formula, symmetry, case, functional, result, expt.
LaZn2NbN4, I-42m, -, r²SCAN, formation energy from the elements -0.89 eV atom⁻¹, -
LaScO3, P42mc, -, r²SCAN, theoretical density 5.78 g/cm^3; ΔE vs. competing phases 31 meV per atom; cohesive energy 7.10 eV atom⁻¹, "LaScO3 (perovskite, Pnma): density 5.786 g/cm³ (from unit-cell volume)"
K2CoPt2S4, C2/m, -, r²SCAN, atomic volume 23.3 Å^3/atom, -
Ru1 Sb2 Te1, P2_1/c, "temperature: 300, grain: 50", r²SCAN, "r2SCAN Boltzmann-transport lattice thermal conductivity κ_l along the best-conducting direction at 300 K 10.90 W/(m·K); isotopically pure average lattice thermal conductivity at 300 K (r2SCAN, BTE) 10.61 W/(m·K); 4ph scattering rate Γ_4ph normalised by the total rate for heat-carrying modes at 300 K (BTE with r2SCAN force constants) 3.0 %; cutoff MFP giving half of the total lattice thermal conductivity at 300 K by the BTE with the r2SCAN meta-GGA 164.1 nm; BTE-calculated LTC along the a axis at 300 K using r2SCAN 10.85 W/(m·K); lattice thermal cond. κ_latt ∥ b (T = 300 K, r2SCAN, Boltzmann eq.) 9.86 W/(m·K)", "Ru1 Sb2 Te1 (alloy, Im-3): thermal conductivity 2.8 W/(m K) (295 K, less the electrons' part, measured total less Wiedemann-Franz part)"
KV4O9, P4/n, temperature: 300, "Boltzmann equation in PET-OMat, on a structure that the potential relaxed and DFT didn't", "coherence (tunnelling) conductivity normalised to total κ_L at 300 K (BTE, MLIP force constants) 19.11 %; 4ph share of the total scattering rate of heat-carrying phonons at 300 K (phonon BTE with an ML potential) 12.8 %; κ-weighted median phonon MFP (MLIP, BTE, 300 K) 4.8 nm; κ_L along a at 300 K (MLIP, BTE) 2.19 W/(m·K); κ_lat along the b axis at 300 K from the phonon Boltzmann equation with a machine-learned potential 2.19 W/(m·K); c-axis lattice thermal conductivity at 300 K from the Boltzmann transport equation with a machine-learned potential 0.49 W/(m·K)", -
Ir1 O6 Y2, P2_1/c, -, HSE, theoretical electronic band gap 1.84 eV, -
xenotime-type ScPO4, -, -, r²SCAN, formation energy from the elements -3.16 eV atom⁻¹, -
Cl8 Mg1 Na6, Fm-3m, -, r²SCAN, theoretical density 2.13 g/cm^3; ΔE vs. competing phases -5 meV per atom; cohesive energy 3.35 eV atom⁻¹, -
B6 Gd1 Mg1 Ru1, Pmma, -, Boltzmann equation in r2SCAN, "proportion of κ_L due to wave-like phonon tunnelling at 300 K (Boltzmann equation, r2SCAN) 1.34 %; average phonon linewidth-to-frequency ratio at 300 K from the Boltzmann transport equation with r2SCAN 0.45 %", -
Na1 Se2 Ta1, P6_3/mmc, -, HSE, theoretical lowest direct bandgap 1.70 eV; theoretical density 7.49 g/cm^3; ΔE vs. competing phases -9 meV per atom, -
Be1 Li6 O4, P6_3mc, -, "PBEsol, at 300 K with vibrations", atomic volume at 300 K with phonon contributions (PBEsol) 7.85 Å^3/atom, -
V6NiZn, Pm-3, -, r²SCAN, theoretical electronic band gap 0.00 eV, -
Hg2 Se5 Zn5, Pm, -, r2SCAN+rVV10, theoretical density 6.56 g/cm^3; ΔE vs. competing phases 38 meV per atom; cohesive energy 2.60 eV atom⁻¹; electronic DOS g(E_F) 0.02 per eV per atom, -
Be2 Ge3 O8, P2_1/c, temperature: 300, Boltzmann equation in r2SCAN, "lattice thermal conductivity (κ_xx + κ_yy + κ_zz)/3 at 300 K in r2SCAN 13.1 W/(m·K); lattice contribution to the thermal conductivity along the least conducting axis at 300 K, calculated by solving the BTE with the r²SCAN functional 10.87 W/(m·K); anisotropy factor κ_lat(max)/κ_lat(min) at T = 300 K from the BTE with the r2SCAN meta-GGA 1.43; average phonon linewidth-to-frequency ratio at 300 K from the Boltzmann transport equation with r2SCAN 1.30 %; proportion of κ_L due to wave-like phonon tunnelling at 300 K (Boltzmann equation, r2SCAN) 4.00 %", -
Ga1 O6 Sc3(21-34), R-3, -, r²SCAN, E_vac − E_VBM 5.66 eV, -
Co4 Ga5 Pt1, P4/m, -, r²SCAN, formation energy from the elements -0.25 eV atom⁻¹, -